When SrCuInTe3 (space group P21/m) is calculated with HSE06, the calculated minimum direct band gap is 0.70 eV, the calculated band gap including spin-orbit coupling is 0.59 eV and the calculated min. direct gap (incl. SOC) is 0.69 eV.

When Cr2Ca2O7 (space group P-1) is calculated with HSE06, the calculated minimum direct band gap is 1.93 eV.

We ran HSE06 on NaCrPaS4 (space group Imma) and found that its calculated minimum direct band gap is 0.33 eV.

We ran HSE06 on Ta6EuO16 (space group Amm2) and found that its calculated minimum direct band gap is 1.03 eV.

We ran HSE06 on VMgCsO4 (space group P21/m) and found that its calculated minimum direct band gap is 5.24 eV and its calculated band gap including spin-orbit coupling is 5.22 eV.

When MgNaAsO4 (space group Pnma) is calculated with HSE06, the calculated minimum direct band gap is 5.63 eV and the calculated band gap including spin-orbit coupling is 5.63 eV.

We ran r2SCAN+rVV10 on C16H10F4O2S2 (space group C2/c) and found that its calculated minimum direct band gap is 2.81 eV.

When YBO2Te (space group Cmc21) is calculated with GW (G0W0 from r2SCAN), the calculated minimum direct band gap is 3.56 eV, the Z(VBM) is 0.79, the QP weight at the CBM is 0.79, the calculated band gap including spin-orbit coupling is 2.87 eV and the calculated min. direct gap (incl. SOC) is 3.49 eV.

When AmOS (space group Cmce) is calculated with HSE06, the calculated minimum direct band gap is 2.12 eV.

When CsCuTcBr6 (space group P312) is calculated with HSE06, the calculated minimum direct band gap is 1.44 eV.

When Zn2GeBr6 (space group C2/c) is calculated with r2SCAN+rVV10, the calculated minimum direct band gap is 3.03 eV.

When Sr3As4S9 (space group Pna21) is calculated with HSE06, the calculated minimum direct band gap is 2.45 eV and the calculated band gap including spin-orbit coupling is 2.11 eV.

When Nb2Ba2O7 (space group C2/m) is calculated with GW (G0W0 from r2SCAN), the calculated minimum direct band gap is 6.40 eV, the Z(VBM) is 0.76, the QP weight at the CBM is 0.86, the calculated band gap including spin-orbit coupling is 6.40 eV and the calculated min. direct gap (incl. SOC) is 6.40 eV.

When AlIrMnNb (space group F-43m) is calculated with HSE06, the calculated minimum direct band gap is 0.93 eV, the calculated band gap including spin-orbit coupling is 0.67 eV and the calculated min. direct gap (incl. SOC) is 0.90 eV.

We ran HSE06 on SnCsBrCl2 (space group I4/mcm) and found that its calculated minimum direct band gap is 1.15 eV, its calculated band gap including spin-orbit coupling is 1.02 eV and its calculated min. direct gap (incl. SOC) is 1.02 eV. In experiments on SnCsBrCl2 (alloy, Pm-3m), the band gap is 2.42 eV (diffuse reflectance).

We ran HSE06 on Rb3Ca2CuCl9 (space group C2/m) and found that its calculated minimum direct band gap is 2.72 eV.